Simulation summary

With HISS, we obtain for Li2GeSSe2 (space group Cmc21) a computed Eg of 3.28 eV.
With BEEF-vdW, we obtain for RbHS (space group Cmcm) a V/N of 28.0 Å³/atom.
Calculations on ordered In0.8Al0.2As0.6Sb0.4 (space group Imm2) with PBEsol yield a bulk modulus B of 52 GPa.
With PBEsol, we obtain for NaRhO2 (space group Fd-3m) a computed lowest direct band-gap energy E_dir of 1.322 eV. Experiment gives NaRhO2 (R-3m) a band gap of 1.8 eV (298 K, UV-vis diffuse reflectance).
Calculations on ordered Ge0.5Si3.5C (space group R3m) (at a pressure of 4 GPa) with PBEsol (remark: without LO-TO splitting) yield a highest phonon wavenumber at q = 0 (without LO–TO splitting) of 762 cm⁻¹.
Calculations on Al4P2AsSb (space group I-4) with PBEsol yield a computed lowest direct band-gap energy E_dir of 1.082 eV.
With r2SCAN, we obtain for ScZr3Al2 (space group P-4m2) (on the lattice of ScZr3Sn2) a computed Eg of 0.00 eV.
Calculations on cubic BaF2 (space group Fm-3m) with HSE06 yield a computed Eg of 8.78 eV. As measured, it has a band gap of 10.5 eV.
Calculations on CoRh2Pt (space group I-4m2) with LDA yield a magnetization M of 0.55 μ_B/atom.
Calculations on ZrAuIn (space group F-43m) with PET-OMAD-S (machine-learned potential) yield a longitudinal sound speed in the polycrystalline material of 4.242 km/s, an aggregate shear-wave velocity VS of 2.248 km/s and a Debye temperature from elastic constants of 266.7 K.
With r2SCAN, we obtain for BaPt2Cu2 (space group I4/mmm) a V/N of 19.8 Å³/atom.
Calculations on Nb2V2Au3 (space group P3m1) with r2SCAN (remark: not the ground state; doubtful: two programs disagree under PBEsol) yield a mass density of 12.16 g/cm³.
With GW (G0W0 from HSE06), we obtain for ordered Mg0.25Hg0.5Zn0.25Te (space group P3m1) (keeping the CdHg2ZnTe4 lattice) a computed lowest direct band-gap energy E_dir of 0.988 eV.
With PET-MAD-S 1.6 (machine-learned potential), we obtain for Mg2ZnAl6 (space group C2/m) a V/N of 18.1 Å³/atom.
With TPSS, we obtain for Li2HgSiSSe3 (space group Cm) (remark: doubtful) a hole effective mass (harmonic mean over directions) of 1.050 m₀.
With r2SCAN, we obtain for Bi2O2Se (space group I4/mmm) (+3% biaxial strain in the (110) plane, other dimensions held) an E_strained − E_unstrained of 18.28 meV per atom and an average in-plane stress (σxx + σyy)/2 (tensile > 0) of 5.115 GPa.
With PBEsol, we obtain for RbScO2 (space group P63/mmc) (at a pressure of 3 GPa) a V/N of 13.9 Å³/atom. Experimentally, RbScO2 (P63/mmc) at ambient pressure has a volume of 14.63 Å³/atom (diffraction).
With PBEsol, we obtain for SrYGa (space group P4/nmm) an elastic stiffness coefficient c33 of 58.93 GPa, an elastic stiffness coefficient c44 of 14.45 GPa, a Drude plasma energy ħω_p averaged over directions of 1.992 eV, a Drude ħω_p (ab-plane component) of 2.158 eV, a Drude plasma energy ħω_p along the c axis of 1.609 eV and a ρ0λ averaged over transport directions of 37.48 10⁻¹⁶ Ω m².
With PBEsol, we obtain for ScPS2Se2 (space group C2) a bulk modulus B of 28 GPa.
With PBEsol, we obtain for Ag3SiF7 (space group Cm) ((100) biaxial strain, ε = +1.5%) (remark: without LO-TO splitting) a highest phonon wavenumber at q = 0 (without LO–TO splitting) of 691 cm⁻¹.
Calculations on SnO (space group Pmn21) (+3.6% shear strain between [100] and [001]) with rVV10 yield a frequency of the lowest Γ-point optical mode (negative values denote imaginary frequencies) of 93.67 cm⁻¹.
Calculations on SnCdS2 (space group Pmmm) with r2SCAN+rVV10 yield a ΔEf of -0.62 eV atom⁻¹.
Calculations on ordered AlP0.5As0.5 (space group P-4m2) (under uniaxial strain of -2.4% in the [001] direction) with HSE06 yield a computed Eg of 1.90 eV.
With PET-OMAD-S (machine-learned potential), we obtain for ZrAgInSn (space group Pmmm) a ΔEf of -0.33 eV atom⁻¹.